Computed values

* CoNi5In2 (space group I4/mmm): HSE06 (remark: doubtful: it relaxed to a cell whose proportions differ from the given one's by over 8%) formation energy -0.10 eV/atom
* Hf₄MoSe₅Te₅ (space group P3m1): PET-MAD-S 1.6 (machine-learned potential) (remark: doubtful: it includes the strain energy of another functional's geometry) formation energy -1.04 eV/atom
* Mg₂SiO₄ (space group I4̄2d): SevenNet-l3i5 (machine-learned potential) formation energy -2.77 eV/atom; vs lab value: Mg2SiO4 (Pnma): formation enthalpy = -2174 kJ/mol (298 K)
* Heusler Co₂FeSi: HSE06 formation energy -0.55 eV/atom; vs lab value: formation enthalpy = -154 kJ/mol (powder, 298 K, high-temperature direct synthesis calorimetry)
* Zr2AuGa3 (space group R-3m): PBEsol formation energy -0.59 eV/atom
* Ca3SiO (space group Imma): LDA (remark: doubtful: it includes the strain energy of another functional's geometry) formation energy -1.70 eV/atom
* LiYbSi (space group P-6m2): r2SCAN-L (remark: doubtful: it includes the strain energy of another functional's geometry) formation energy -0.42 eV/atom
* Sn₄Ge₇C₅ (space group Pm): PET-OMat-S (machine-learned potential) formation energy 0.52 eV/atom
* Ga₂InP₂As (space group Pmm2): PBEsol formation energy -0.29 eV/atom
* WC (space group Fm-3m): SCAN formation energy 0.42 eV/atom; vs lab value: WC (simple hexagonal metal sublattice, P-6m2): formation enthalpy = -41 kJ/mol (298 K)
* SrCa₂YTe₄ (space group P2/m): PBEsol formation energy -1.59 eV/atom
* Rb₂Ag₂HfSe₄ (space group C222): PBEsol formation energy -0.96 eV/atom
* CoCu₃Sn₄ (space group P4/mmm): r2SCAN formation energy 0.34 eV/atom
* Cs3RbK2Bi2 (space group P3m1): PBEsol+D3(BJ) (remark: doubtful: it includes the strain energy of another functional's geometry) formation energy -0.40 eV/atom
* TaAg₅ (space group C2/m): PET-OMat-S (machine-learned potential) formation energy 0.20 eV/atom
* EuOsGa₃ (space group Pm3̄m): PBE+U formation energy -0.25 eV/atom